Compound  Symmetry  System  Theory  Remark  Basal-plane resistivity due to electron-phonon scattering at 300 K [uOhm cm]  ρc (phonon-limited, 300 K) [uOhm cm]  λ  Electron mean free path (EMFP) at 300 K [nm]  observed
Pt3Zn  P-6m2, no. 187  -  GGA-PBEsol  -  8.001  12.75  0.352  8.775  -
TaV5C3  R3  on the lattice of TaNb5C3  r²SCAN  doubtful  176.2  192.2  0.576  1.614  -
Pd2CuAl4  P4/mmm  -  r²SCAN  -  7.004  8.438  0.364  13.94  -
V2RhC  P6_3/mmc, no. 194  -  r²SCAN  -  20.84  31.94  0.441  4.631  -
Sr5Mg  P4/mmm, no. 123  -  GGA-PBEsol  doubtful  45.97  77.14  0.339  7.625  -
Mg3Au2Ag  P4/mmm  on the lattice of Mg3Ir2Ag  GGA-PBEsol  -  3.755  4.011  0.219  26.40  -
TaGe2  P6222  -  r²SCAN  -  47.60  42.24  0.622  4.949  resistivity = 70.5 μΩ cm (298 K), resistivity = 35 μΩ cm (CrSi2 type, 298 K)
Ti2Ru4NiAl3  P4mm, no. 99  -  r²SCAN  -  17.11  40.73  0.265  9.129  -
Zr2Si  P-62m, no. 189  -  GGA-PBEsol  -  99.20  24.37  0.322  5.062  Zr2Si (tetragonal, I4/mcm): resistivity = 49.4 μΩ cm
TiZr4  I4/m, no. 87  -  r²SCAN  -  64.92  71.01  1.106  1.602  -
MgAg3  I4/mmm, no. 139  -  r²SCAN  -  2.993  2.814  0.195  30.76  -
La2ScZn  P4mm, no. 99  -  GGA-PBEsol  doubtful  88.13  146.5  1.276  1.336  -
Pt3Cu  P4/mmm, no. 123  -  r²SCAN  -  11.55  14.22  0.504  5.816  -
bcc V  -  +1.5% strain along [111], no Poisson relaxation  GGA-PBEsol  -  26.00  25.75  1.682  1.512  unstrained V (Im-3m): electron–phonon coupling constant = 0.82 (inversion of superconducting tunnelling spectra); unstrained V (bcc, Im-3m): resistivity = 19 μΩ cm, resistivity = 20.1 μΩ cm (300 K, recommended, pure, corrected for thermal expansion)
TaCu3Zn2  P4/mmm  -  r²SCAN  -  8.128  17.75  0.357  10.17  -
TaMo5  P4/mmm, no. 123  -  GGA-PBEsol  -  5.160  5.680  0.305  15.54  -